{"compound": "LiCuGeSe3", "space_group": "P1", "system": "1 + 1 superlattice", "method": "DFT (LDA)", "remark": "doubtful: the gap is so narrow that the bands may be crossed or inverted", "computed band gap [eV]": 0.1}
{"compound": "cubic NbGaBa2O6", "space_group": "Fm-3m", "method": "DFT-PBEsol", "remark": "doubtful", "mean electron mass [m_e]": 1.58}
{"compound": "tetragonal CdCu2GeSe2S2", "space_group": "P-42m", "system": "2:2 superlattice", "method": "DFT-HSE06", "density [g/cm³]": 5.114, "mean distance to the nearest neighbour [Å]": 2.351, "lattice constant a [Å]": 5.651, "lattice constant c [Å]": 10.86, "mean distance from Se to its 4 nearest neighbours [Å]": 2.475, "mean distance from S to its 4 nearest neighbours [Å]": 2.370}
{"compound": "orthorhombic CuLiSr2P2", "space_group": "Pmm2", "system": "1:1 superlattice", "method": "HSE12", "elastic Debye temperature [K]": 373.8}
{"compound": "rhombohedral BiCs2SbS4", "space_group": "R3m", "system": "1:1 superlattice", "method": "AM05", "computed band gap [eV]": 0.6}
{"compound": "orthorhombic Ir2TaYSb2", "space_group": "Pmn21", "method": "HLE17", "remark": "doubtful: the result may have an error that comes from the set-up or the analysis", "hole mass (harmonic mean over directions) [m_e]": 0.474}
{"compound": "Ag2BrI", "system": "sheet, two layers, turned 180°, I over Br", "method": "rev-vdW-DF2", "computed smallest direct gap [eV]": 1.121}
{"compound": "orthorhombic MoReVNbB4", "space_group": "Amm2", "system": "2:2 superlattice", "method": "DFT-PBEsol", "density of states within about 0.4 eV of the Fermi level [states/eV per atom]": 0.432}
{"compound": "monoclinic TaAsP", "space_group": "Cm", "method": "DFT-PBEsol", "energy of formation [eV/atom]": -0.6}
{"compound": "hexagonal Pd2S", "space_group": "P63/mmc", "method": "DFT-r2SCAN", "elastic constant C33 [GPa]": 218.7, "elastic constant C44 [GPa]": 61.12, "Poisson's ratio (Hill average)": 0.382, "longitudinal speed of sound in a polycrystal [km/s]": 4.785, "transverse speed of sound in a polycrystal [km/s]": 2.093, "elastic Debye temperature [K]": 279.8}
{"compound": "L21 GaFeCo2", "method": "DFT (LDA)", "volume [Å³/atom]": 11, "expt.": "volume 11.80 Å³/atom (diffraction)"}
{"compound": "TaNbCo", "space_group": "P4/nbm", "system": "2 + 2 superlattice", "method": "DFT-PBEsol", "bulk modulus [GPa]": 227}
{"compound": "CuAgP2N4", "space_group": "P2221", "system": "2 + 2 superlattice", "method": "DFT-HSE06", "volume [Å³/atom]": 10}
{"compound": "monoclinic Ga3Al3Pd4", "space_group": "P2/c", "system": "2:2 superlattice", "method": "PET-OMat-S (machine-learned potential)", "volume [Å³/atom]": 17}
{"compound": "orthorhombic BiSnNi4Sb2", "space_group": "Pmm2", "system": "2:2 superlattice", "method": "DFT-PBEsol", "computed band gap [eV]": 0.0}
{"compound": "orthorhombic ZnTi2N", "space_group": "Cmcm", "method": "DFT-r2SCAN", "lattice constant a [Å]": 2.998, "lattice constant b [Å]": 16.25, "lattice constant c [Å]": 4.150, "density [g/cm³]": 5.755, "mean distance to the nearest neighbour [Å]": 2.169, "mean distance from N to its 6 nearest neighbours [Å]": 2.080}
{"compound": "Hf3Si", "space_group": "Pm-3n", "method": "DFT-r2SCAN", "energy of formation [eV/atom]": -0.2}
{"compound": "cubic AlNb6Sb", "space_group": "Pm-3", "system": "1:1 superlattice", "method": "DFT-r2SCAN", "energy of formation [eV/atom]": -0.3}
{"compound": "tetragonal RuLaGe", "space_group": "P4/nmm", "method": "DFT-PBEsol", "bulk modulus [GPa]": 80}
{"compound": "monoclinic Sn2Ge2SeSTe2", "space_group": "Pm", "system": "1:1 superlattice", "method": "DFT-r2SCAN", "remark": "doubtful", "hole mass (harmonic mean over directions) [m_e]": 0.202}
{"compound": "Zn3Ir3Co2", "space_group": "Pmmm", "system": "1 + 1 superlattice", "method": "AM05", "density of states within about 0.4 eV of the Fermi level [states/eV per atom]": 1.245, "spin polarisation near the Fermi level [%]": -38.61, "largest spin moment on one atom [μB]": 1.419}
{"compound": "trigonal BiSnTl", "space_group": "P3m1", "method": "mBEEF", "energy of formation [eV/atom]": 0.1}
{"compound": "tetragonal Au3RhHf2", "space_group": "P4mm", "method": "rev-vdW-DF2", "density of states within about 0.4 eV of the Fermi level [states/eV per atom]": 0.450}
{"compound": "Pb3SnSeSTe2", "space_group": "Pm", "system": "2 + 2 superlattice", "method": "DFT-r2SCAN", "remark": "doubtful: the cells may differ in a second way, such as a distortion that only some of them made, so their differences needn't come from the stated change", "median energy of the optical transitions [eV]": 2.515}
{"compound": "tetragonal AuCuPtTi", "space_group": "I-4m2", "method": "LAK", "remark": "doubtful: it includes the strain energy of another functional's geometry", "energy of formation [eV/atom]": -0.4}
{"compound": "VZnAlGa", "space_group": "Pmm2", "system": "4 + 4 superlattice", "method": "DFT-r2SCAN", "energy of formation [eV/atom]": -0.2}
{"compound": "orthorhombic NbGeO4", "space_group": "Cmmm", "system": "1:1 superlattice", "method": "DFT-HSE06", "computed band gap [eV]": 0.0}
{"compound": "monoclinic Y8ON", "space_group": "C2", "system": "1:1 superlattice", "method": "DFT-PBEsol", "density of states within about 0.4 eV of the Fermi level [states/eV per atom]": 1.230}
{"compound": "orthorhombic Ru2V5Ta5", "space_group": "Pmma", "system": "2:2 superlattice", "method": "DFT-r2SCAN", "density [g/cm³]": 12.37, "mean distance to the nearest neighbour [Å]": 2.572, "lattice constant a [Å]": 9.453, "lattice constant b [Å]": 4.474, "lattice constant c [Å]": 8.642, "mean distance from V to its 8 nearest neighbours [Å]": 2.663}
{"compound": "monoclinic Al3PtCu", "space_group": "P2/m", "system": "1:1 superlattice", "method": "DFT-r2SCAN", "density of states within about 0.4 eV of the Fermi level [states/eV per atom]": 0.191}
{"compound": "tetragonal V3Hf", "space_group": "P4/nmm", "method": "DFT-PBEsol", "energy of formation [eV/atom]": 0.1}
{"compound": "orthorhombic PbCuNi2", "space_group": "Pmmn", "method": "DFT-r2SCAN", "density of states within about 0.4 eV of the Fermi level [states/eV per atom]": 0.555}